CuBiSF2(110) slab (space group Cmcm, No. 63), 14.7-Å-thick slab | DFT-HSE06 | theoretical E_gap: 3.38 eV
hexagonal FeGe (space group P6/mmm), (10-11) surface, 10.6 Å film | DFT-HSE06 | theoretical E_gap: 0.00 eV; vs experiment: bulk FeGe (hexagonal kagome (CoSn type), P6/mmm): band gap 0 eV (metallic, no gap)
CsPb2F5 (space group I4/mmm), (100) surface, 9.4 Å film | HSEsol (remark: doubtful: the cells may differ in a second way, such as a distortion that only some of them made, so their differences needn't come from the stated change) | theoretical E_gap: 5.41 eV
Sc5MnCu4(110) slab (space group P4/mmm, No. 123), 9.0-Å-thick slab | DFT-r2SCAN | theoretical E_gap: 0.00 eV
V3W3Cr2(010) slab (space group Immm, No. 71), 8.5-Å-thick slab | DFT-r2SCAN | theoretical E_gap: 0.00 eV
MgLaCuGa2 (space group I-4m2, No. 119) | WC | theoretical E_gap: 0.00 eV
Hf5SSe8Te (space group Cm), sheet, 1 layer | HSE03 | theoretical E_gap: 1.00 eV
Sc5Bi4Se, (001) film, approximately 15 Å thick, indexed in the ordered unit cell, with As on the outermost Bi sites | DFT-PBEsol | theoretical E_gap: 0.00 eV